Hf$_{2}$Os$_{5}$B$_{2}$ (P4/mmm, No. 123) | DFT (r2SCAN) | density: 17.52 g/cm³ | energy above competing phases: 298 meV/atom | cohesive energy: 7.53 eV/atom | states at Fermi level: 0.40 per eV per atom
MoHg2P2S2 (P3m1) | r2SCAN+rVV10 | volume: 21.0 Å³ per atom
Co$_{2}$Si$_{2}$O$_{7}$ (P$\bar{3}$1m, No. 162) | DFT (r2SCAN) | volume: 11.1 Å³ per atom
Ag$_{2}$ZrTe$_{3}$ (C2/m, No. 12) | r2SCAN+rVV10 | theoretical band gap: 0.56 eV
La2NiO4 (Cmce), double counting: following, kelvin: 600 | PBEsol+DMFT at 600 K, paramagnetic | paramagnet's gap by DMFT: 1.6 eV | paramagnet's largest lasting local moment along one axis by DMFT: 1.8 μB | largest instantaneous local moment along one axis by DMFT: 1.89 μB; vs lab value: La2NiO4 (Cmce): band gap = 4.0 eV (charge-transfer gap from optical and X-ray absorption spectra)
Be9Al2As8 (P-4) | DFT (r2SCAN) | theoretical least direct gap: 0.75 eV
K2CdIn2Bi4 (Cmce) | r2SCAN+rVV10 | volume: 31.5 Å³ per atom
KBeP (P$\bar{6}$m2, No. 187) | LAK | magnetic moment: 0.00 μB per atom
Li$_{4}$Fe$_{2}$Zr$_{2}$O$_{9}$ (P$\bar{1}$, No. 2) | r2SCAN+U | formation energy: -2.62 eV per atom
CsZn₄P₃ (No. 123) | DFT (r2SCAN) | theoretical band gap: 0.38 eV
Sr$_{7}$Fe$_{2}$Se$_{10}$ (P$\bar{3}$m1, No. 164) | the learned potential PET-OMATPES, at its own relaxed structure and not DFT's | volume in a learned potential, at its own relaxed structure: 29.09 Å³ per atom | formation energy in a learned potential, at its own relaxed structures: -1.768 eV per atom | energy above rivals in a learned potential, at its own relaxed structures: 51 meV per atom
KBiHfS$_{4}$ (Pmm2, No. 25) | r2SCAN+rVV10 | magnetic moment: 0.00 μB per atom
strontium gallium tantalate (I4/m, No. 87) | hybrid DFT (HSE06) | theoretical band gap: 5.74 eV
AgAuP$_{3}$ (C2/m, No. 12) | r2SCAN+rVV10 | volume: 19.2 Å³ per atom
Rb2HgSnTe4 (I-42m) | DFT (PBE) | density: 5.37 g/cm³ | energy above competing phases: -4 meV/atom | cohesive energy: 2.39 eV/atom
LaWMo$_{3}$N$_{5}$ (Pmmm, No. 47) | DFT (r2SCAN) | bulk modulus: 248 GPa